How well do first-principles methods describe KYbSiS4 (P21)?

### Volume
| source | value | notes |
|---|---|---|
| PBE0 | 24.75 Å³/atom | calculated |
| HSE06+D3 | 22.76 Å³/atom | calculated |
| DFT (PBE) | 25.51 Å³/atom | calculated |
| vdW-DF-cx | 23.75 Å³/atom | calculated |
| optB88-vdW | 24.31 Å³/atom | calculated |
| BEEF-vdW | 25.84 Å³/atom | calculated |
| r2SCAN+D4 | 24.13 Å³/atom | calculated |
| revPBE+D3 | 23.25 Å³/atom | calculated |
| DFT (PBEsol) | 23.79 Å³/atom | calculated |
| vdW-DF3-opt2 | 23.7 Å³/atom | calculated |
| HSE06 hybrid DFT | 24.77 Å³/atom | calculated |
| HSEsol | 23.77 Å³/atom | calculated |
| r2SCAN meta-GGA | 24.66 Å³/atom | calculated |
| DFT-LDA | 22.2 Å³/atom | calculated |
| expt. | 24.10 Å³/atom | 298 K, diffraction |